Calculated properties

Ca5Ag [P4/mmm]; PBEsol; V/N: 34.7 Å³/atom
I2Sr [Pbca]; HSE06; V/N: 43.0 Å³/atom; vs experiment: volume 41.18 Å³/atom (diffraction)
AlAs3In2 [Cmc21]; HSE06; V/N: 26.4 Å³/atom
TlAu3O6 [C2/m]; HSE06+D3; V/N: 14.2 Å³/atom
AsS [C2/m]; HSE06+D3(BJ); V/N: 22.5 Å³/atom; vs experiment: AsS (P21/c): volume 25.13 Å³/atom (293 K, diffraction)
Sc3Se [Cmcm]; AM05; V/N: 20.7 Å³/atom
BiSbSSe2 [P2/m]; HSE06+D3(BJ); V/N: 25.5 Å³/atom
Bi4S3O3 [Cc]; MACE-MPA-0 (machine-learned potential); V/N: 25.3 Å³/atom
layered hexagonal MgMoN2; r2SCAN; V/N: 9.6 Å³/atom; vs experiment: volume 9.68 Å³/atom (298 K, diffraction)
Cs2InBr3Cl2 [Cm]; HSE06 (remark: doubtful: this method may have relaxed the cell to another structure than the given one); V/N: 42.5 Å³/atom
NbB4 [C2/m]; PBEsol; V/N: 9.0 Å³/atom
AlMn2Mo [Fm-3m]; PET-OMat-S (machine-learned potential); V/N: 12.8 Å³/atom
C3LuN6Sc [R3]; r2SCAN; V/N: 14.4 Å³/atom
Tl3In2I5 [C2/m]; PBEsol; V/N: 40.2 Å³/atom
BaGaPd2Sb [P4/nmm]; PET-OMAD-S (machine-learned potential); V/N: 22.2 Å³/atom
I2La2Pb [C2/m]; HSE06+D3; V/N: 41.0 Å³/atom
cubic Br6Cs2Hf; PET-OMAD-S (machine-learned potential); V/N: 34.8 Å³/atom
HoNiGe2 [Cmcm]; PET-OMat-S (machine-learned potential); V/N: 17.7 Å³/atom
F8Fe2Hf [I-42m]; PET-OMat-S (machine-learned potential); V/N: 12.2 Å³/atom
BSb2Zr6 [P-62m]; r2SCAN; V/N: 20.6 Å³/atom
AlSe [Cmcm]; rev-vdW-DF2; V/N: 25.2 Å³/atom
Ag3As2CsRb2 [R-3m]; WC; V/N: 29.5 Å³/atom
Au5In [R32]; PBEsol; V/N: 17.6 Å³/atom
LaSiZn [Cmcm]; PBEsol; V/N: 21.7 Å³/atom
SiTa3V2 [Cmmm]; r2SCAN; V/N: 15.6 Å³/atom
AlBGa4N4Sb2 [Cm]; r2SCAN; V/N: 14.6 Å³/atom
GaMnPd2 [I4/mmm]; PBEsol; V/N: 14.1 Å³/atom
Hf4VC5 [I4/mmm]; r2SCAN; V/N: 11.8 Å³/atom
AgCs3F4 [Immm]; HSE06; V/N: 25.2 Å³/atom
Ba2S3SeZn2 [Pm]; HSE06; V/N: 32.8 Å³/atom
Cu2I4Mg [I-42m]; PBEsol+D3(BJ); V/N: 29.7 Å³/atom
Ag5PZn [P4/mmm]; PET-OMat-S (machine-learned potential); V/N: 18.0 Å³/atom